Calculated properties

With hybrid DFT (HSE06), we obtain for SrCaMnSb2 (Cc) a largest atomic moment of 4.35 μB, a magnetisation of 0.00 T and a lead of parallel spins over the best other order of -45 meV per magnetic atom.
With DFT (r2SCAN), we obtain for LiCuFe₂S₄ (Pc) a density of 3.42 g/cm³ and a cohesive energy of 4.07 eV/atom.
Calculations on WFeB₂ (Pnma) with DFT (r2SCAN) yield a calculated band gap of 0.0 eV.
Calculations on Co2IBr5 (P41212) with hybrid DFT (HSE06) yield a calculated band gap of 2.4 eV.
Calculations on vacancy-ordered double perovskite rubidium hexabromopalladate(IV) with DFT (r2SCAN) yield a volume of 32 Å³ per atom. Measurements on it find a volume of 27.94 Å³/atom (diffraction).
With r²SCAN+rVV10, we obtain for CsAgBr₂ (Cmcm) a volume of 33 Å³ per atom. Experimentally, it has a volume of 33.86 Å³/atom (diffraction).
With DFT (r2SCAN), we obtain for CdAs₂P₂ (P2₁/c) an energy of formation of -0.1 eV per atom.
Calculations on LiCrTc₂O₆ (R3) with DFT (r2SCAN) yield an energy of formation of -1.9 eV per atom.
With DFT (PBE), we obtain for Pr₃Ni₄Ge₄ (Immm) a volume of 19 Å³ per atom.
With r²SCAN+rVV10, we obtain for EuBeSiO₄ (P6₃) a volume of 12 Å³ per atom.
Calculations on Li4Y2GaSi (Pmma) with DFT (PBE) yield a density of 2.99 g/cm³, a cohesive energy of 3.11 eV/atom and a states at Fermi level of 0.71 per eV per atom.
With r²SCAN+rVV10, we obtain for CsAg₂I₃ (Cmcm) an energy of formation of -0.8 eV per atom.
Calculations on UHfN₂ (R3̄m) with hybrid DFT (HSE06) yield a largest atomic moment of 1.75 μB, a magnetisation of 0.51 T and a lead of parallel spins over the best other order of 5 meV per magnetic atom.
With DFT (PBEsol), we obtain for Mg₃Rh (P1̄) a volume of 18 Å³ per atom. Experiment gives Mg3Rh (P63cm) a volume of 18.62 Å³/atom (diffraction).
With hybrid DFT (HSE06), we obtain for Na₃LaBr₆ (P3̄1c) a calculated band gap of 5.7 eV.
Calculations on Rb₂WO₄ (dirubidium tungstate) (Fd3̄m) with DFT (PBE) yield a volume of 21 Å³ per atom. As measured, Rb2WO4 (C2/m) has a volume of 20.38 Å³/atom (diffraction).
Calculations on NiFeF6 (R32) with r²SCAN+U yield an energy of formation of -2.2 eV per atom.
With r²SCAN+rVV10, we obtain for K₃TaTe₅ (P6̄2m) a calculated band gap of 0.0 eV.
Calculations on MgBeSi₂N₄ (Pc) with DFT (PBE) yield a density of 3.13 g/cm³, an energy above competing phases of 42 meV/atom and a cohesive energy of 5.56 eV/atom.
Calculations on Ni₅U₂O₁₂ (R3̄) with r²SCAN+rVV10 yield a largest atomic moment of 1.52 μB, a magnetisation of 0.45 T, a size of the spin polarisation at Fermi level of 100 % and a lead of parallel spins over the best other order of 6 meV per magnetic atom.
Calculations on Li₅Ca₃MnN₆ (P31m) with derived from the RPA on formation and cohesion (on PBEsol's orbitals) yield a formation energy per N atom by the RPA of -1.57 eV.
Calculations on Rb₃CuO₂I (Fmmm) with r²SCAN+rVV10 yield a volume of 26 Å³ per atom.
With DFT (r2SCAN), we obtain for MgSbAsO₆ (P312) an energy of formation of -1.8 eV per atom.
Calculations on K3Ag3Bi2 (R-3m) (start: HSE06) with GW (G₀W₀@HSE06) yield a calculated band gap of 1.7 eV.